Calculated properties

RuSeTe [Pmn2_1] by PBEsol -> calculated largest gap near EF 0.435 eV, calculated ε(lowest unoccupied) − ε(highest occupied) 0.435 eV
magnesium cadmium chromium selenide MgCdCr4Se8 [F-43m] by MACE-MPA-0 (machine-learned potential) -> speed of sound (shear waves, polycrystal) 2.048 km s⁻¹, Debye characteristic temperature from elastic data 242.0 K
L10 CoPt [P4/mmm], (110) surface plane, 3.8 Å film by PBE -> work function φ 5.0 eV
Cd2ZnS2Se [Imm2], (100) surface plane, 8.1 Å film by PBEsol+D3(BJ) (remark: doubtful: it includes the strain energy of another functional's geometry) -> surface energy 0.6 J m⁻²
In3ScAl2N6 [P31m], Mg substituting for In, 1 in 9 by PBE -> energy of substitution -0.3 eV
TaCo2Cu [P3m1], (11-20) surface, 4.0 Å film by PBEsol -> work function φ 4.1 eV
Pd2GeSi [Pmn21] by WC -> D(E) averaged from about 0.4 eV below to about 0.4 eV above EF 0.273 states/eV per atom
GeSiO4 [Cmmm], Ta substituting for Ge (Ta_Ge), 1 in 4 by PBEsol -> net magnetic moment of the simulation cell (spin only) 0.968 μB, maximum atom-resolved spin moment 0.640 μB
scandium indium nitride Sc3In2N5 [Immm], (010) surface plane, 6.8 Å film by PBEsol -> surface energy 1.1 J m⁻²
α-SnSe [Pnma], sheet, 4 layers by rev-vdW-DF2 -> electron affinity (EA) 3.9 eV; vs experiment: SnSe (orthorhombic (GeS-type, Pnma)): electron affinity = 4.03 eV ((100) face, photoemission plus optical absorption)
lead zinc oxide PbZnO2 [P4mm], nanosheet, 2 layers by HSE06 -> calculated bandgap energy 2.3 eV
Cd3Zn3S5Se [P3m1], neutral missing Cd atom (v_Cd) (site 2 of 3), 36-atom cell, from the pure elements by PBEsol -> energy of formation 3.6 eV
L12 Ni3Fe [Pm-3m], (111) surface plane, 6.0 Å film by PBEsol -> net magnetization 1.3 μ_B/atom
orthorhombic antimony(III) selenide [Pnma], nanosheet, 2 layers by r2SCAN+D4 -> calculated minimum vertical band gap 1.119 eV; vs experiment: bulk Sb2Se3 (orthorhombic, Pnma): smallest direct gap = 1.17 eV (298 K)
intermetallic CoFe [R-3m], (10-10) surface plane, 3.6 Å film by PBE -> D(E) averaged from about 0.2 eV below to about 0.2 eV above EF 1.073 states/eV per atom, DOS spin polarization near EF -56.02 %, maximum atom-resolved spin moment 2.735 μB
intermetallic NiPt [P-6m2], (11-20) surface plane, 9.4 Å film by r2SCAN (remark: doubtful: it includes the strain energy of another functional's geometry) -> surface energy 2.0 J m⁻²
ZrSeTe [P3m1], sheet, 1 layer by optB86b-vdW -> D(E) averaged from about 0.2 eV below to about 0.2 eV above EF 0.266 states/eV per atom
gadolinium oxyselenide [I4/mmm], (101) surface plane, 7.3 Å film by PBEsol -> average distance from each atom to its closest neighbor 2.319 angstrom, z_max − z_min of the slab's atomic positions 6.142 angstrom, minimum nearest-neighbour distance 2.168 angstrom
SnSiC2 [R3m] by PBE -> bulk modulus B0 159 GPa
zircon-type yttrium orthovanadate, Ti substituting for vanadium (Ti_V), 1 in 6 by LDA -> net magnetic moment of the simulation cell (spin only) 1 μB, maximum atom-resolved spin moment 0.134 μB
Hf2TiN3 [P2/m], C substituting for N (site 4 of 4), 1 in 12 by PBE -> energy of substitution 1.2 eV
lanthanum yttrium oxide La3YO6 [P3m1], neutral missing O atom (v_O) (site 6 of 6), 30-atom cell, from the pure elements by PBEsol -> energy of formation 6.3 eV
Pb3C2Ge [P3m1], (11-20) surface, 4.0 Å film by PBE+D3 -> electron affinity (EA) 4.0 eV
KLiTaNbO6 [R3] by MACE-MPA-0+D3(BJ) (machine-learned potential) -> volume 12 Å3/atom